Calculated properties

We ran PET-OMat-S+D3(BJ) (machine-learned potential) on schuetteite (Hg3SO6) [#152] (+1.2% biaxial strain in the (0001) plane) and found that its volume is 15.2 Å³/atom. Experiment gives unstrained Hg3SO6 (P31) a volume of 14.37 Å³/atom (diffraction).

When ordered Mg0.4Hg0.6Se [#44] is calculated with PBEsol (remark: doubtful: the gap is so narrow that the bands may be inverted), the hole mass (harmonic mean over directions) is 0.085 m_e.

We ran r2SCAN on rock-salt ytterbium monoxide and found that its volume is 13.6 Å³/atom. In the lab, it shows a volume of 14.35 Å³/atom (diffraction).

We ran PBE+D3 on CdSn3O4 [#99] (remark: doubtful: it includes the strain energy of another functional's geometry) and found that its formation energy is -1.14 eV/atom.